First-principles data

Co<sub>2</sub>SbAsSe<sub>2</sub> in P2<sub>1</sub>, No. 4 by LDA -> calculated band gap 0.4 eV
orthorhombic MgSiN2 in Pna21 by HSE06@PBE -> calculated band gap 5.5 eV; vs lab value: band gap = 5.6 eV (wurtzite-type superstructure, orthorhombic, powder, X-ray absorption and emission spectroscopy)